Simulation summary

We ran PBE+D3(BJ) on C<sub>7</sub>PbSi<sub>4</sub> (P-6) and found that its unit cell dimension a is 5.343 Å, its length of lattice vector c is 6.545 Å, its density ρ is 4.142 g/cc, its mean nearest-neighbour distance is 1.699 Å, its shortest bond length from C to its first coordination sphere is 1.441 Å and its distance from C to its farthest first-shell neighbor is 1.798 Å.

When CrNdSb<sub>3</sub> (Pbcm) is calculated with DFT (PBE), the unit cell dimension a is 13.12 Å, the b lattice parameter is 6.239 Å and the length of lattice vector c is 6.141 Å.

When TaCr3VN5 (Cm) (+2.4% uniaxial strain along [010]) is calculated with DFT (PBEsol), the unit cell dimension a is 11.53 Å, the b lattice parameter is 2.810 Å, the length of lattice vector c is 5.394 Å, the density ρ is 8.738 g/cc, the mean nearest-neighbour distance is 2.003 Å and the shortest bond length from Ta to its first coordination sphere is 2.079 Å.

When AuAgZn6 (R-3m) is calculated with DFT (PBE), the unit cell dimension a is 4.446 Å, the length of lattice vector c is 21.88 Å, the density ρ is 9.273 g/cc, the mean nearest-neighbour distance is 2.709 Å, the shortest bond length from Zn to its first coordination sphere is 2.698 Å and the distance from Zn to its farthest first-shell neighbor is 3.183 Å.

When O<sub>5</sub>Ta<sub>2</sub> (I4/mmm) (external pressure of 2.5 GPa) is calculated with DFT (PBE), the unit cell dimension a is 5.260 Å, the length of lattice vector c is 9.478 Å, the density ρ is 5.596 g/cc, the mean nearest-neighbour distance is 1.904 Å, the shortest bond length from O to its first coordination sphere is 1.879 Å and the distance from O to its farthest first-shell neighbor is 1.923 Å. In the lab, O5Ta2 (orthorhombic) at ambient pressure shows a density of 8.02 g/cm³ (theoretical density).

We ran PBE+D3(BJ) on MoS<sub>4</sub>Ta (P-6m2) (biaxially strained by +1% in the (0001) plane) and found that its unit cell dimension a is 3.259 Å, its length of lattice vector c is 11.97 Å, its density ρ is 6.112 g/cc, its mean nearest-neighbour distance is 2.440 Å, its shortest bond length from Ta to its first coordination sphere is 2.457 Å and its distance from Ta to its farthest first-shell neighbor is 2.457 Å.

We ran DFT (PBEsol) on GaIn<sub>2</sub>P<sub>3</sub> (P3m1) and found that its unit cell dimension a is 4.053 Å, its length of lattice vector c is 19.91 Å, its density ρ is 4.600 g/cc and its mean nearest-neighbour distance is 2.446 Å.

We ran DFT-LDA on WP2 (Cmc21) (+1.2% uniaxial strain along [100]) and found that its unit cell dimension a is 3.171 Å, its b lattice parameter is 11.06 Å, its length of lattice vector c is 4.917 Å, its density ρ is 9.471 g/cc, its mean nearest-neighbour distance is 2.258 Å and its shortest bond length from W to its first coordination sphere is 2.466 Å. As measured, WP2 (orthorhombic Cmc2_1, Cmc21) has a = 3.164, c = 4.98 Å (powder X-ray diffraction, on the paper's own axes). As measured, unstrained WP2 (MoP2 type, Cmc21) has a density of 9.17 g/cm³.

When HfMoN<sub>2</sub> (P-6m2) is calculated with DFT (PBE), the unit cell dimension a is 2.958 Å, the length of lattice vector c is 5.823 Å, the density ρ is 11.38 g/cc, the mean nearest-neighbour distance is 2.211 Å, the shortest bond length from N to its first coordination sphere is 2.176 Å and the distance from N to its farthest first-shell neighbor is 2.316 Å.

We ran DFT (PBE) on Nb3W4Mo (Cmm2) (+1% biaxial strain in the (001) plane) and found that its unit cell dimension a is 3.244 Å, its b lattice parameter is 4.591 Å, its length of lattice vector c is 18.18 Å, its density ρ is 13.61 g/cc, its mean nearest-neighbour distance is 2.756 Å and its shortest bond length from W to its first coordination sphere is 2.718 Å.

When O<sub>12</sub>Sr<sub>4</sub>Ti<sub>3</sub>Zr (Pmmm) (external pressure of 6 GPa) is calculated with DFT (PBEsol), the unit cell dimension a is 3.934 Å, the b lattice parameter is 5.526 Å, the length of lattice vector c is 11.06 Å, the density ρ is 5.368 g/cc, the mean nearest-neighbour distance is 2.083 Å and the shortest bond length from Ti to its first coordination sphere is 1.907 Å.

We ran DFT (r2SCAN) on Ge<sub>2</sub>Sb<sub>2</sub>Te<sub>5</sub> (Cm) (biaxially strained by +2.4% in the (100) plane) and found that its unit cell dimension a is 13.88 Å, its b lattice parameter is 6.229 Å, its length of lattice vector c is 9.821 Å, its density ρ is 5.817 g/cc, its mean nearest-neighbour distance is 2.820 Å and its shortest bond length from Te to its first coordination sphere is 2.723 Å. Experiment gives unstrained Ge2Sb2Te5 (trigonal, P-3m1) a density of 6.441 g/cm³ (X-ray density).